DFT-r2SCAN gives Y2PtSe (Cmcm) a formation enthalpy of -1.69 eV atom⁻¹.
r2SCANh predicts that Mg3MoN4 (Pmn21) has a formation enthalpy of -0.99 eV atom⁻¹.
DFT-r2SCAN predicts that Al$_4$GeO$_7$ (Pmn2$_1$) has a formation enthalpy of -2.83 eV atom⁻¹.
DFT-r2SCAN predicts that Y2Pt3Ge5 (Ibam) has a formation enthalpy of -0.82 eV atom⁻¹.
DFT-r2SCAN gives K$_2$La$_2$O(BO$_3$)$_2$ (P2$_1$/c) a formation enthalpy of -3.00 eV atom⁻¹.
DFT-r2SCAN predicts that Cu$_2$SnO$_3$ (Cmc2$_1$) has a formation enthalpy of -0.87 eV atom⁻¹.
DFT-r2SCAN predicts that Fe5Co4 (I4/mmm) has a formation enthalpy of -0.15 eV atom⁻¹.
DFT-r2SCAN gives AgCr$_2$Se$_4$ (Fd$\bar{3}$m) a formation enthalpy of -0.65 eV atom⁻¹.
DFT-r2SCAN predicts that Cu$_2$MnSiS$_4$ (I$\bar{4}$) has a formation enthalpy of -0.71 eV atom⁻¹.
DFT-r2SCAN predicts that Sr2Pd4As3 (I-4m2) has a formation enthalpy of -0.89 eV atom⁻¹.
DFT-r2SCAN gives MgSb$_4$Se$_7$ (P$\bar{3}$m1) a formation enthalpy of -0.45 eV atom⁻¹.
r2SCAN+rVV10 predicts that In$_4$Te$_3$ (Pnnm) has a formation enthalpy of -0.38 eV atom⁻¹. When In4Te3 (Pnnm) is measured, the formation enthalpy is -235.5 kJ/mol (powder, 298.15 K, bomb calorimetry of the reaction with Te to InTe).
r2SCANh gives Li$_7$BiO$_6$ (R3) a formation enthalpy of -1.80 eV atom⁻¹.
DFT-r2SCAN gives WC-type MoC a formation enthalpy of -0.14 eV atom⁻¹. As measured, MoC (P-6m2) has a formation enthalpy of -8.4 kJ/mol (simple hexagonal, 298 K).
r2SCAN+U predicts that KVO$_2$(SO$_4$) (P2$_1$2$_1$2$_1$) has a formation enthalpy of -2.07 eV atom⁻¹.
r2SCAN+U gives Li2NiTi4O4(PO4)4 (P-1) a formation enthalpy of -2.79 eV atom⁻¹.